We ran PBEsol on Ga2Al5P4As3 [No. 160] and found that its mean atomic volume is 21.4 Å³/atom.

We ran r2SCAN on MgSnO2 [Pmmn] and found that its mean atomic volume is 14.5 Å³/atom.

We ran PBEsol on the Sc-Pd-Al compound ScPd2Al3 [No. 191] and found that its mean atomic volume is 16.4 Å³/atom.

We ran EAM (force field) on the Zr-Pt-Co compound ZrPt5Co2 [No. 139] and found that its mean atomic volume is 14.9 Å³/atom.

We ran PET-OMat-S (machine-learned potential) on ZrTaCr2C4 (zirconium tantalum chromium carbide) [No. 166] and found that its mean atomic volume is 10.4 Å³/atom.

When Zn2GeSiN4 [I-4] is calculated with r2SCAN, the mean atomic volume is 10.8 Å³/atom.

We ran PBEsol on In4Al3Sb7 [R3m] (-1.5% biaxial strain in the (0001) plane) and found that its mean atomic volume is 31.6 Å³/atom.

We ran OFR2 on LuZnGe [P63/mmc] (remark: doubtful: it relaxed to a cell whose proportions differ from the given one's by over 8%) and found that its mean atomic volume is 18.6 Å³/atom.

We ran PBEsol on Pb4MgSe2Te3 [No. 107] and found that its mean atomic volume is 30.1 Å³/atom.

When La4SnPbO10 [P2/m] (+1.5% uniaxial strain along [010]) is calculated with PBEsol, the mean atomic volume is 13.7 Å³/atom.

When C30H36Br2N2O4 [P-1] is calculated with SevenNet-0+D3(BJ) (machine-learned potential), the mean atomic volume is 9.0 Å³/atom. Measurements on it find a volume of 9.52 Å³/atom (153 K, diffraction).

We ran EAM (force field) on the Ta-Co compound Ta3Co5 [No. 65] (-1.2% [010] uniaxial strain) (remark: doubtful: it relaxed to a cell whose proportions differ from the given one's by over 8%) and found that its mean atomic volume is 13.0 Å³/atom.